Simulation summary

In experiments on unstrained Ni0.5Pt0.5 (alloy, Fm-3m), the ordered moment is 0.28 μB (for Ni, magnetic diffuse neutron scattering).
Q: What does DFT-PBE give for NiPt [Pm-3m, No. 221] (in the NiAl lattice)?
A: The density of states within about 0.2 eV of the Fermi level is 1.472 states/eV per atom, the mean Fermi velocity is 3.464 10⁵ m/s and the largest spin moment on one atom is 0.000 μB.

Task: estimate the rVV10 result for SnMoS4 [P3m1, No. 156].
Answer: density of states within about 0.2 eV of the Fermi level 0.245 states/eV per atom

Q: What does DFT (LDA) give for AgCuSn [I4/mmm] (+1.2% uniaxial strain along [110])?
A: The density of states within about 0.2 eV of the Fermi level is 0.320 states/eV per atom.

Q: What does DFT-PBEsol give for Cu3Au-type TiPt3 (remark: doubtful)?
A: The density of states within about 0.2 eV of the Fermi level is 0.460 states/eV per atom and the mean Fermi velocity is 2.433 10⁵ m/s.